According to r²SCAN+rVV10, Cu3Au-type La$_3$In has an atomic volume of 32 A^3/atom. As measured, it has a volume of 32.88 Å³/atom (diffraction).

According to PET-MAD, the (110) surface of Ge1 La1 Ni1 Si1 (space group Cmcm) has an adsorption energy of intact H$_2$ from a machine-learned potential, with geometries optimized by the same potential of -0.17 eV and a dissociative adsorption energy of H$_2$ with fragments on neighboring sites, relaxed and evaluated with a machine-learned potential of -0.55 eV.

At the DFT (r2SCAN) level, the (111) surface of La1 Mg1 Pd2 (space group Fm-3m) shows an electron work function of 3.6 eV.

According to DFT (PBE), the (310) surface of ditungsten boride (space group I4/mcm) has an electron work function of 4.6 eV.